DFT results

QSGW gives indium arsenide a least direct gap by QSGW of 0.54 eV. Experimentally, it has a band gap of 0.42 eV (zinc blende).
QSGW gives TeSe₂ (C2) a least direct gap by QSGW of 1.44 eV.
QSGW predicts that K₄ZnAs₂ (R3̄m) has a least direct gap by QSGW of 2.66 eV.
QSGW gives rock-salt BaTe (Fm-3m) a least direct gap by QSGW of 3.92 eV.
QSGW gives NH₄RbCd₂F₆ (Pmn2₁) a least direct gap by QSGW of 9.12 eV.